DFT results

crystal; space group; case; functional; remark; result; experimental value
CoNi2Ge; No. 123; -; DFT (LDA); without LO-TO splitting; ω_max(Γ) 313 cm^-1; -
WMoRuNi; No. 25; -; AM05; -; cell volume per atom 13.7 A^3/atom; -
TeAsBr; No. 156; -; PBEsol+D3(BJ); -; cell volume per atom 26.2 A^3/atom; -
FeAu2In; No. 47; +1.5% uniaxial strain along [100]; HSE03; doubtful: it relaxed to a cell whose proportions differ from the given one's by over 8%; "density of electronic states g(E) within roughly 0.4 eV on either side of the Fermi level 0.342 states/eV per atom; maximum local spin moment 3.514 μ_B; E(ε) − E(0) -4.807 meV/atom; uniaxial stress σ (positive in tension) -1.017 GPa"; -
Cs2SnF2I4; No. 139; -; BEEF-vdW; -; calculated direct band gap 1.206 eV; -
Pt3FePdNi3; P4mm; -; MACE-MPA-0 (machine-learned potential); -; E_f -0.09 eV per atom; -
UGa3; No. 123; -; MACE-MPA-0 (machine-learned potential); not the ground state; cell volume per atom 19.7 A^3/atom; UGa3 (Pm-3m): volume = 19.16 Å³/atom (diffraction)
Gd3SbO3; No. 12; -; DFT-PBEsol; not the ground state; "unit-cell edge length a 13.19 Å; lattice constant b 3.865 Å; c-axis lattice parameter 11.77 Å; mass density 8.097 g/cc; mean nearest-neighbor separation 2.369 Å; ∠(a, c) of the conventional cell 118.7 °"; a = 13.272, b = 3.897, c = 11.878 Å (293 K, X-ray diffraction, on the paper's own axes)
MgNi2O4; No. 63; -; MS-PBEl; -; "density of electronic states g(E) within roughly 0.4 eV on either side of the Fermi level 0.212 states/eV per atom; spin polarization near the Fermi level 98.82 %; maximum local spin moment 0.933 μ_B"; -
Gd2NiZn3; No. 25; +1.5% uniaxial strain along [010]; DFT-PBEsol; -; "longest Ni bond length in the first coordination shell 2.519 Å; average strain perpendicular to the loading direction -0.540 %"; -
Ti3MnFe2; No. 123; -; PET-OMat-S (machine-learned potential); -; bulk elastic modulus 179 GPa; -
Mo3CrAl2C2; No. 156; -; DFT-PBEsol; -; density of electronic states g(E) within roughly 0.2 eV on either side of the Fermi level 0.647 states/eV per atom; -